First-principles data

At the r²SCAN+U level, FeVO3F (space group Cc) shows a lead of parallel spins over the best other order of -103 meV per magnetic atom.
According to a study of an altermagnet's splitting in HSE06 (with r²SCAN+U's k-mesh correction), CoF2 (space group P42/mnm) has a mean altermagnetic splitting in HSE06 of 0.021 eV.
At the r²SCAN+U level, Fr2CoO3 (space group Cmcm) shows a density of 6.49 g/cm³ and an energy above competing phases of 17 meV/atom.
At the PBE level, FeCaOS (space group P63mc) shows a density of 3.55 g/cm³, an energy above competing phases of 104 meV/atom, a cohesive energy of 4.88 eV/atom and a states at Fermi level of 0.35 per eV per atom.
At the PBE level, AlGa3Zr (space group P4/mmm) shows a net moment of 0.0 μB per atom.
At the r²SCAN+rVV10 level, BiAgCs2I6 (space group P-3m1) shows a volume of 43 Å³ per atom.
According to PBE, SiB4N5 (space group Imm2) has a net moment of 0.0 μB per atom.
According to r²SCAN+U, NiRuSbO6 (space group P42nm) has a net moment of 0.1 μB per atom.
When CsH2PO4 (P21/m) is measured, the volume is 14.67 Å³/atom (diffraction). At the r²SCAN+rVV10 level, monoclinic CsH2PO4 (space group P21/m) shows a volume of 14 Å³ per atom.
According to r²SCAN+U, MnPO4·H2O (space group C2/c) has a density of 3.13 g/cm³ and an energy above competing phases of -35 meV/atom.
At the r²SCAN, on the structure from r²SCAN+D4, of the electrons alone level, Si2IBr4 (space group P-1) shows a refractive index in r2SCAN of 1.858 and a birefringence in r2SCAN of 0.206.
According to r²SCAN+rVV10, Ca6NiMn2N6 (space group R-3) has a calculated least direct gap of 0.72 eV.
At the r²SCAN+rVV10 level, CoBaS2 (space group Cmcm) shows a calculated band gap of 1.2 eV.
In experiments on NiNaF3 (Pnma), the volume is 11.42 Å³/atom (diffraction). At the r2SCAN level, NiNaF3 (space group R3) shows a volume of 11 Å³ per atom.
According to r²SCAN+U, Sn2FeF6 (space group P1) (remark: the magnetic order is undecided) has a net moment of 0.0 μB per atom.
In the lab, PrKSiSe4 (phase not stated) shows a density of 4.357 g/cm³ (single crystal, monoclinic, calculated from X-ray cell). At the r2SCAN level, PrKSiSe4 (space group P21) shows a density of 4.22 g/cm³ and an energy above competing phases of -43 meV/atom.